Calculated properties

triclinic HfZrCl8 [P-1, no. 2] was studied in PBE+D3(BJ), where its cell volume per atom equals 27.4 Å^3/atom.
Within PBEsol, rhombohedral AgIn [R-3m, no. 166] (biaxially strained by +1% in the (0001) plane) (remark: doubtful) is found to have an E_strain of 1.186 meV atom⁻¹.
hexagonal Pt2Sn3 [P63/mmc, no. 194] was studied in WC, where its density of states N(E) averaged over approximately EF ± 0.2 eV equals 0.328 states/eV per atom.
Within PBE, monoclinic SbNb2BiO10 [Pm, no. 6] is found to have an E_form of -1.79 eV/atom.
When unstrained TiO2 (rutile, P42/mnm) is measured, the smallest direct gap is 3.2 eV. Within TPSS, rutile (TiO2) (biaxially strained by -0.75% in the (001) plane) is found to have a calculated lowest direct bandgap of 2.064 eV.
Within LDA, Mg2CdHg2Te5 [I-4m2] (remark: without LO-TO splitting) is found to have a top zone-centre optical mode of 278 cm^-1.
Within LDA (VWN), tetragonal Na2PbNP [P4/mmm, no. 123] is found to have a density of states N(E) averaged over approximately EF ± 0.2 eV of 1.063 states/eV per atom.
tetragonal CuGaO2 [P4mm, no. 99] was studied in LDA, where its density of states N(E) averaged over approximately EF ± 0.2 eV equals 0.351 states/eV per atom and its average band velocity magnitude at EF equals 5.226 10⁵ m/s.
Within PET-OMat-S (machine-learned potential), monoclinic Li3SbNi2O6 [C2/c, no. 15] (biaxially strained by +1.5% in the (100) plane) is found to have an E_strain of 3.943 meV atom⁻¹ and an average in-plane normal stress (+ tensile, − compressive) of 4.156 GPa.
Within PBEsol, an ultrathin sheet of Pb2SSe (biaxial in-plane strain ε = +2%) (remark: doubtful) is found to have an EA of 3.21 eV.
orthorhombic HFeSe2 [Pnnm, no. 58] (biaxially strained by +2% in the (001) plane) was studied in PET-OMat-S (machine-learned potential), where its cell volume per atom equals 14.5 Å^3/atom.
Within rev-vdW-DF2, NbTa2Si6 [C222] (remark: doubtful: it includes the strain energy of another functional's geometry) is found to have an E_form of -0.49 eV/atom.
Within PBEsol, an ultrathin sheet of HfSeTe (biaxial in-plane strain ε = +2.4%) (remark: doubtful) is found to have a work function φ of 4.75 eV.
Within PBE, Zr3GeO8 [Immm] (-1% uniaxial strain along [010]) is found to have a longest Zr–neighbour distance in the first coordination sphere of 2.148 angstrom and an avg. transverse strain εT of 0.122 %.
Experimentally, CdF2 (Fm-3m) has an electronic permittivity of 2.4 and a refractive index of 1.56 (at 589 nm, 298 K). Within r2SCAN, fluorite CdF2 [Fm-3m] is found to have a minimum optical phonon frequency ω_min at the Γ point (imaginary modes negative) of 223.9 cm^-1, an average ε∞ of 2.647, a mean long-wavelength refractive index of 1.627 and a birefringence (ne − no) of 0.000.
Within HSE06@PBE, monoclinic Mg2Cd2CaZnO6 [Cm, no. 8] is found to have a calculated energy band gap of 2.75 eV.
rock-salt YSe (biaxially strained by -2.4% in the (001) plane) was studied in r2SCAN, where its theoretical density equals 6.092 g/cm³, its average nearest-neighbour interatomic distance equals 2.811 angstrom, its d_min(Y–first shell) equals 2.811 angstrom, its longest Y–neighbour distance in the first coordination sphere equals 2.896 angstrom and its strain perpendicular to the (001) plane equals 0.579 %.
orthorhombic SnGe2O6 [C222, no. 21] (lattice parameters set to TiGe2O6 values) was studied in MACE-MPA-0 (machine-learned potential) (remark: without LO-TO splitting), where its top zone-centre optical mode equals 958 cm^-1.
Within TPSS, orthorhombic InGa2AlSb4 [Pmm2, no. 25] (remark: doubtful: it includes the strain energy of another functional's geometry) is found to have an E_form of -0.10 eV/atom.
rhombohedral TlYS2 [R-3m, no. 166] was studied in GW (G0W0@PBEsol), where its calculated lowest direct bandgap equals 3.351 eV.
Within HSE06+D3(BJ), hexagonal GaAl2BN4 [P-6m2, no. 187] (at 4 GPa) is found to have a calculated lowest direct bandgap of 3.274 eV.
Within r2SCAN, orthorhombic Sn2ZrTiO6 [Amm2, no. 38] is found to have a longest Sn–neighbour distance in the first coordination sphere of 2.560 angstrom.
Measurements on unstrained HfSiO4 (amorphous) find a band gap of 6.0 eV. Within GW (G0W0@PBE), orthorhombic HfSiO4 [Cmmm, no. 65] ([010]–[100] shear strain: +1.5%) is found to have a calculated energy band gap of 3.85 eV.
In experiments on LiIr (P-6m2), the volume is 13.36 Å³/atom (diffraction). hexagonal LiIr [P-6m2, no. 187] was studied in PBE, where its cell volume per atom equals 13.5 Å^3/atom.